First-principles data

* Bi2Sb2SeSTe4 in P2/m: HSE06+D3(BJ) computed min. direct gap 0.227 eV
* MgHg2SSe2 in Cmc21: PET-OMat-S (machine-learned potential) (remark: without LO-TO splitting) highest Γ-point phonon frequency 333 cm⁻¹
* SnZrCl6 in R-3: HSEsol (remark: doubtful) hole effective mass (harmonic mean over directions) 1.240 m0
* ordered Mg0.6Zn0.2Cd0.2 in Imm2, at 1 GPa: PET-OMat-S (machine-learned potential) V/N 20.9 Å³ per atom
* AgGaGeO4 in I-4: r²SCAN (remark: doubtful: two programs disagree under PBEsol) κph(300 K) perpendicular to the c axis 2.513 W/m-K
* YPdGa2Al4 in P4/mmm: SCAN+rVV10 formation energy per atom -0.66 eV per atom
* CuAgHgSnSe4 in I-4: HSE12 conduction-band effective mass 0.07 m0
* AlNbO4 in Pnc2, +0.8% uniaxial strain along [100]: LDA strain energy 0.609 meV/atom, longitudinal stress in uniaxial tension (+) or compression (−) 2.487 GPa
* Mo2SSe2Te in Pm, -1% biaxial strain in the (001) plane: rVV10 V/N 21.7 Å³ per atom
* Pt2CuSi in P4/mmm: GGA-PBEsol average DOS within approximately ±0.2 eV of the Fermi level 0.363 states/eV per atom, ⟨vF⟩ 6.353 10⁵ m/s, G_VRH 43.52 GPa, VRH Young's modulus 122.1 GPa, second-order elastic constant C11 255.8 GPa, second-order elastic constant C12 188.3 GPa
* ordered Zn0.5Cd0.5Se in P-4m2: CAM-B3LYP computed band gap 4.35 eV; vs lab value: Zn0.5Cd0.5Se (alloy, F-43m): band gap 2.1 eV (experimental value quoted from Adachi's 2009 compilation)
* ordered Sc0.5Al0.5N in P-4m2, +1% biaxial strain in the (001) plane: PET-OMat-S+D3(BJ) (machine-learned potential) V/N 12.4 Å³ per atom
* La2Hf2O7 in C2/m: HSE computed band gap 5.66 eV; vs lab value: La2Hf2O7 (Fd-3m): band gap 5.6 eV (film, photoconductivity)
* ZrNb2Se4Te2 in P3m1: LDA average DOS within approximately ±0.2 eV of the Fermi level 0.620 states/eV per atom
* Ni4N in Pm-3m, +2.4% biaxial strain in the (001) plane, other dimensions held: SCAN (remark: doubtful: the cells may be in different spin or electronic states, so their differences needn't come from the stated change) net magnetic moment μ 0.37 μB/atom
* YCuSn in P63mc, on the lattice of ZrCuSn: HISS average DOS within approximately ±0.2 eV of the Fermi level 0.114 states/eV per atom
* Ti2Sn in P63/mmc, at 12 GPa: GGA-PBEsol min. optical phonon freq. at Γ (imag. as negative) 65.07 cm⁻¹
* Hf2Ta3NbN6 in P-6m2: HSE computed band gap 0.00 eV
* SrCO3 in R3m, +2% uniaxial strain along [1-100]: HSE12s computed band gap 6.70 eV
* BeO in P42/mnm, -1% uniaxial strain along [110]: GLLB-SC computed min. direct gap 11.08 eV; vs lab value: unstrained BeO (wurtzite, P63mc): band gap 10.6 eV
* AgInGeSe4 in I-4: GGA-PBEsol formation energy per atom -0.33 eV per atom
* Cd2OTe in I-42d, +3% biaxial strain in the (001) plane: GGA-PBEsol (remark: without LO-TO splitting) highest Γ-point phonon frequency 394 cm⁻¹
* Cs4RbCuO2Se in P4/mmm: r²SCAN (remark: without LO-TO splitting) highest Γ-point phonon frequency 619 cm⁻¹
* Sr4Ir2Pt2C3N in Fmmm: GGA-PBEsol bulk elastic modulus 105 GPa
* RbLiZrF6 in P312, on the lattice of RbLiTiF6: G0W0+BSE lowest direct exciton binding energy 3.761 eV, lowest optically allowed excitonic transition energy 8.165 eV, index of refraction n at a wavelength of 589 nm accounting for electron-hole attraction 1.466
* bcc Ta, -1.5% biaxial strain in the (111) plane: MS-B86bl V/N 17.5 Å³ per atom; vs lab value: unstrained Ta (Im-3m): volume 18.01 Å³/atom (diffraction)
* Mg5HgS2Te4 in P3m1: LDA conduction-band effective mass 0.11 m0
* Mo6GeSi2 in P-62m: r²SCAN average DOS within approximately ±0.2 eV of the Fermi level 0.523 states/eV per atom
* Ag2GeO3 in P212121: GGA-PBEsol V/N 14.0 Å³ per atom
* Al4GaPAs4 in R3m: PET-MAD-S 1.6 (machine-learned potential) G_VRH 41.31 GPa, VRH Young's modulus 103.5 GPa, second-order elastic constant C11 133.1 GPa, second-order elastic constant C12 42.30 GPa, second-order elastic constant C13 33.70 GPa, second-order elastic constant C33 142.8 GPa
* InGa2P2Sb in Cm: r²SCAN average nearest-neighbor distance at the 4-coordinate P site 2.476 Å
* Sc2S in P63mc: LDA formation energy per atom -1.40 eV per atom